{"compound": "Ti3AuIn2", "space_group": "P4/mmm", "method": "rMS-RPBEl", "volume per atom [Å³/atom]": 18.3}
{"compound": "AgAuNiSn", "space_group": "P3m1", "method": "PET-OMat-S (machine-learned potential)", "volume per atom [Å³/atom]": 18.2}
{"compound": "CdI3", "space_group": "C2", "system": "(100) in-plane biaxial strain of +2.4%", "method": "PET-MAD-S 1.6 (machine-learned potential)", "volume per atom [Å³/atom]": 46.8}
{"compound": "Cr3Au", "space_group": "Cmmm", "method": "r²SCAN", "remark": "not the ground state; doubtful", "volume per atom [Å³/atom]": 13.0}
{"compound": "C6H2Br2N2O", "space_group": "P212121", "system": "pressure: 3 GPa", "method": "r²SCAN+D3(BJ)", "volume per atom [Å³/atom]": 12.0, "observed": "C6H2Br2N2O (P212121) at ambient pressure: volume 13.87 Å³/atom (200 K, diffraction)"}
{"compound": "A15 trimolybdenum silicide", "space_group": "Pm-3n", "method": "OFR2", "volume per atom [Å³/atom]": 14.5, "observed": "volume 14.64 Å³/atom (diffraction)"}
{"compound": "double perovskite strontium aluminum niobate", "system": "(111) in-plane biaxial strain of +1.5%", "method": "GGA-PBEsol", "volume per atom [Å³/atom]": 12.0}
{"compound": "Zr4N3", "space_group": "R-3m", "method": "r²SCAN", "volume per atom [Å³/atom]": 13.9}
{"compound": "SnSb2O6", "space_group": "C2/c", "method": "PET-OMat-S (machine-learned potential)", "volume per atom [Å³/atom]": 13.4}
{"compound": "YMn3Al3GaO12", "space_group": "R-3", "system": "spin-parallel state", "method": "SCAN+rVV10", "volume per atom [Å³/atom]": 9.3}
{"compound": "Ir4Ru5", "space_group": "I4/mmm", "method": "PET-OMat-S (machine-learned potential)", "volume per atom [Å³/atom]": 14.1}
{"compound": "Fe3N2", "space_group": "I4/mmm", "system": "NM calculation", "method": "GGA-PBEsol", "volume per atom [Å³/atom]": 8.6}
{"compound": "Ta4MoSi3C8", "space_group": "P3m1", "method": "r²SCAN", "volume per atom [Å³/atom]": 12.6}
{"compound": "elemental silicon", "space_group": "C2/m", "system": "(010) in-plane biaxial strain of +3.6%", "method": "GGA-PBEsol", "volume per atom [Å³/atom]": 22.0, "observed": "unstrained Si (Fd-3m): volume 20.02 Å³/atom (300 K, diffraction)"}
{"compound": "face-centered cubic iridium", "method": "GGA-PBEsol", "volume per atom [Å³/atom]": 14.0, "observed": "volume 14.15 Å³/atom (diffraction)"}
{"compound": "Mg4Se2I3Br", "space_group": "Cm", "method": "optB86b-vdW", "volume per atom [Å³/atom]": 27.4}
{"compound": "UFeAl", "space_group": "P-62m", "method": "GGA-PBEsol", "volume per atom [Å³/atom]": 15.7}
{"compound": "InAl3P3As", "space_group": "P3m1", "method": "mBEEF", "volume per atom [Å³/atom]": 22.3}
{"compound": "3R graphite (carbon)", "system": "-1% uniaxial deformation along [0001]", "method": "rev-vdW-DF2", "volume per atom [Å³/atom]": 8.7, "observed": "unstrained C (R-3m): volume 8.74 Å³/atom (diffraction)"}
{"compound": "MgBeCd2Te4", "space_group": "P3m1", "method": "r²SCAN", "volume per atom [Å³/atom]": 31.7}
{"compound": "thortveitite-type scandium digermanate", "space_group": "C2/m", "system": "pressure: 12 GPa", "method": "r²SCAN", "volume per atom [Å³/atom]": 11.6}
{"compound": "CsRb3Pd2H8", "space_group": "P-4", "method": "HSE", "volume per atom [Å³/atom]": 22.4}
{"compound": "C4H3N3", "space_group": "Pc", "method": "r²SCAN+D3(BJ)", "volume per atom [Å³/atom]": 10.4, "observed": "volume 10.74 Å³/atom (158 K, diffraction)"}
{"compound": "AlIn2GaP3Sb", "space_group": "Pm", "system": "+1.6% biaxial strain in the (001) plane", "method": "SevenNet-l3i5 (machine-learned potential)", "volume per atom [Å³/atom]": 26.2}
{"compound": "MnRu2Ga", "space_group": "R-3m", "system": "(10-10) in-plane biaxial strain of -0.75%", "method": "PET-OMat-S (machine-learned potential)", "volume per atom [Å³/atom]": 13.3}
{"compound": "Mg2AgAl", "space_group": "P63/mmc", "method": "EAM (force field)", "volume per atom [Å³/atom]": 21.0}
{"compound": "C20H14N4", "space_group": "P-1", "method": "HSE06+D3", "volume per atom [Å³/atom]": 9.9, "observed": "volume 10.10 Å³/atom (150 K, diffraction)"}
{"compound": "In2Al2N3Sb", "space_group": "R3m", "method": "GGA-PBEsol", "volume per atom [Å³/atom]": 16.2}
{"compound": "VMoCu14", "space_group": "Imm2", "method": "PET-OMat-S (machine-learned potential)", "volume per atom [Å³/atom]": 12.4}
{"compound": "SnSiC4N8", "space_group": "P-43m", "method": "PET-OMat-S (machine-learned potential)", "volume per atom [Å³/atom]": 24.7}
{"compound": "Ir3Ge", "space_group": "Pm-3m", "method": "GGA-PBEsol", "volume per atom [Å³/atom]": 14.2}
{"compound": "BaTlO6I", "space_group": "P312", "method": "MACE-MPA-0 (machine-learned potential)", "volume per atom [Å³/atom]": 17.6}